Calculated properties

formula & symmetry & system & functional & remark & result & experiment \\
\hline
Ni2SiO4 & Fd-3m & Pd substituting for Ni, 1 in 8 & hybrid DFT (HSE06) & doubtful & calculated largest energy gap near the Fermi level 2.510 eV; calculated E$_{LUMO}$ − E$_{HOMO}$ 2.510 eV; net spin magnetization integrated over the cell 12 Bohr magnetons & - \\
Sc6ReO12 & R-3 & - & hybrid DFT (HSE06) & - & calculated largest energy gap near the Fermi level 1.825 eV; calculated E$_{LUMO}$ − E$_{HOMO}$ 1.586 eV; highest spin moment of any atom 0.549 Bohr magnetons & - \\
Cd7Se2Te5 & R3m & neutral Cd vacancy (site 2 of 7), 42-atom cell & DFT (r2SCAN) & - & calculated largest energy gap near the Fermi level 0.531 eV; calculated E$_{LUMO}$ − E$_{HOMO}$ 0.000 eV & Cd7Se2Te5 (alloy, F-43m): band gap = 1.39 eV (film, 295 K, band-edge) \\
GaPO$_2$S$_2$ & P1, No. 1 & - & optB86b-vdW & - & calculated largest energy gap near the Fermi level 3.036 eV; calculated E$_{LUMO}$ − E$_{HOMO}$ 3.036 eV & - \\
Ca$_2$NiTe$_4$O$_{10}$Cl$_2$ & P-1, No. 2 & neutral Cl$_{\mathrm{i}}$, supercell of 38 atoms & DFT-PBEsol & - & calculated largest energy gap near the Fermi level 0.690 eV; calculated E$_{LUMO}$ − E$_{HOMO}$ 0.369 eV & - \\
CoGeTe & Pbca, No. 61 & - & LC-ωPBE & doubtful & calculated largest energy gap near the Fermi level 4.967 eV; calculated E$_{LUMO}$ − E$_{HOMO}$ 4.967 eV & band gap = 0.6 eV (orthorhombic, approximate) \\
beta-PbO$_2$ & P4$_2$/mnm, No. 136 & Lu$_{\mathrm{Pb}}$, x_Lu = 25% & hybrid DFT (HSE06) & - & calculated largest energy gap near the Fermi level 0.535 eV; calculated E$_{LUMO}$ − E$_{HOMO}$ 0.000 eV; net spin magnetization integrated over the cell 1 Bohr magnetons; highest spin moment of any atom 0.295 Bohr magnetons & undoped PbO2 (β, P42/mnm): optical gap = 1.7 eV \\
ordered Ga$_{3.5}$Al$_{0.5}$N$_3$P & Pm, No. 6 & neutral V$_{\mathrm{P}}$ (next to 4 Ga), supercell of 32 atoms & hybrid DFT (HSE06) & - & calculated largest energy gap near the Fermi level 1.673 eV; calculated E$_{LUMO}$ − E$_{HOMO}$ 0.000 eV & - \\